First-principles data

Within r²SCANh, cubic SrF2 (Fm-3m) is found to have a highest Γ-point phonon frequency including LO-TO splitting of 392 cm⁻¹ and a Γ-point LO phonon wavenumber of 392 cm⁻¹. Experiment gives it a zone-centre LO phonon of 384 cm⁻¹ (fluorite, 80 K). Within LDA, wurtzite InN (P63mc) is found to have a longitudinal velocity of sound of 5.59 km/s, a transverse sound velocity of 2.83 km/s and a Debye temperature of 382 K. Experiment gives it a Debye temperature of 660 K (calorimetric, fit over narrow temperature range, heat capacity Debye fit). Within HSEsol, K3SbS4 (Cmc21) (remark: without LO-TO splitting) is found to have a highest-frequency Γ mode without LO–TO splitting of 394 cm⁻¹. In experiments on it, the highest zone-centre phonon is 390 cm⁻¹ (powder, Raman). Within B3LYP, perovskite BaZrS3 (Pnma) is found to have a cell volume per atom of 25.9 Å^3/atom. Within r²SCAN, Reuss's bound at 300 K, MnP-type CoP is found to have a bulk modulus B of 187 GPa. Within r²SCAN+rVV10, BaAl4Se7 (Pc) is found to have a theoretical minimum vertical gap between the valence and conduction bands of 2.89 eV. Mo2S3 (P21/m) was studied in r²SCAN+D3, where its cell volume per atom equals 16.4 Å^3/atom. In the lab, Mo2S3 (P21/m) shows a volume of 16.48 Å³/atom (diffraction). Within SCAN, LiZnN (F-43m) is found to have a lattice parameter along the a axis of 4.856 Å. When it is measured, a = 4.9 Å. Within revPBE, MnGa4 (Im-3m) is found to have a longitudinal velocity of sound of 5.15 km/s, a transverse sound velocity of 3.13 km/s and a Debye temperature of 394 K. In experiments on it, the Debye temperature is 389 K (cubic PtHg4 type, calorimetric, relaxation calorimetry). wolframite-type MgMoO4 was studied in GGA-PBE, where its theoretical minimum vertical gap between the valence and conduction bands equals 2.56 eV. Experimentally, MgMoO4 (C2/m) has an optical gap of 4.97 eV (the energy at which the edge's Urbach tails converge, from 100 to 500 K, by optical absorption, on a single crystal). Within r²SCAN, alpha-Zr (P63/mmc) is found to have a longitudinal velocity of sound of 4.83 km/s, a transverse sound velocity of 2.53 km/s and a Debye temperature of 293 K. As measured, it has a longitudinal speed of sound of 4650 m/s (hexagonal, 298 K), a transverse speed of sound of 2.25 km/s (polycrystal, 293 K) and a Debye temperature of 291 K (α (hcp)). alpha-WB was studied in r²SCAN, where its formation energy from the elements equals -0.38 eV atom⁻¹. When it is measured, the formation enthalpy is -63 kJ/mol (α, tetragonal Bg α-MoB-type, 298 K).